crystal, space group, system, theory, mean atomic volume [Å3/atom], measured
β-WB, -, +2.4% uniaxial strain along [010], HSE06, 10.4, unstrained WB (I41/amd): volume 10.27 Å³/atom (diffraction)
Rh₂MgIn, P4/mmm, -, PET-OMat-S (machine-learned potential), 16.1, -
Pt₂CuAl, Fm3̄m, -, GAM, 14.2, -
TlInBi2S4, R-3m, 1 + 1 superlattice, HSE06, 26.9, -